{"formula": "Mg3S2Te", "sg": "P3m1", "xc": "SevenNet-0 (machine-learned potential)", "Voigt–Reuss–Hill shear modulus [GPa]": 16.61, "Hill Young's modulus EH [GPa]": 44.12, "c11 [GPa]": 70.42, "c12 [GPa]": 33.11, "c13 [GPa]": 26.49, "c33 [GPa]": 72.12}
{"formula": "Pb2MoO5", "sg": "C2/m", "case": "+2% uniaxial strain along [010], other dimensions held", "observed": "unstrained Pb2MoO5 (C2/m): band gap 4.25 eV (single crystal, optical absorption edge)", "xc": "LAK", "computed bandgap [eV]": 3.2}
{"formula": "Al₂Ga₄N₃As₃", "sg": "P3m1", "xc": "DFT-LDA", "V/N [Å³ per atom]": 16}
{"formula": "cubic zirconium monoxide", "xc": "DFT (PBEsol)", "ΔEf [eV atom⁻¹]": -2.5}
{"formula": "ordered Cd₀.₅Zn₀.₅S", "sg": "P3m1", "xc": "GW (G0W0@PBE)", "computed Eg (direct) [eV]": 2.107}
{"formula": "ordered Ge₀.₅Si₀.₅O₂", "sg": "C2", "case": "pressurized to 12 GPa", "xc": "DFT (PBEsol)", "computed Eg (direct) [eV]": 4.264}
{"formula": "titanium vanadium oxide TiV₃O₈", "sg": "Cm", "case": "ε_biax = -2.4% in the (001) plane", "xc": "r2SCAN meta-GGA", "V/N [Å³ per atom]": 11}
{"formula": "GeInSbTe₄", "case": "freestanding sheet, at the lattice parameters of GeBiSbTe₄", "xc": "DFT (PBE)", "remark": "doubtful", "ionisation energy [eV]": 5.0}
{"formula": "strontium manganese tin oxide Sr₆Mn₃SnO₁₄", "sg": "Amm2", "xc": "PBE+U", "ΔEf [eV atom⁻¹]": -2.6}
{"formula": "ordered CdSe₀.₂Te₀.₈", "sg": "I4/mmm", "xc": "r2SCAN meta-GGA", "remark": "doubtful: it includes the strain energy of another functional's geometry", "ΔEf [eV atom⁻¹]": -0.4}
{"formula": "WMo3Se8", "sg": "P-6m2", "xc": "rev-vdW-DF2", "theoretical density [g/cm3]": 7.439, "⟨dNN⟩ [Å]": 2.541, "unit-cell parameter a [Å]": 3.303, "length of lattice vector c [Å]": 26.08, "average distance from the Se site to its 3 nearest neighbors [Å]": 2.541}
{"formula": "intermetallic TiRuIrAl", "sg": "P4mm", "case": "pressurized to 6 GPa", "xc": "PET-OMat-S+D3(BJ) (machine-learned potential)", "min. optical phonon freq. at Γ (imag. as negative) [cm-1]": 153.7}
{"formula": "intermetallic Fe₄Pt", "sg": "R3̄m", "xc": "BLYP", "remark": "doubtful: it includes the strain energy of another functional's geometry", "ΔEf [eV atom⁻¹]": -0.1}
{"formula": "potassium mercury arsenide KHg₄As₃", "sg": "P4/mmm", "xc": "DFT (PBEsol)", "density of states N(E) averaged over approximately EF ± 0.2 eV [states/eV per atom]": 0.273}
{"formula": "Mn₂Cd₄Se₃Te₃", "sg": "Pm", "xc": "HSE06 hybrid DFT", "computed bandgap [eV]": 1.3}
{"formula": "strontium lutetium aluminum germanide SrLuAl₄Ge₄", "sg": "P2/m", "case": "ε_biax = +2.4% in the (001) plane", "xc": "DFT (PBE)", "remark": "doubtful", "energy difference ΔE with respect to the unstrained lattice [meV per atom]": 8.921}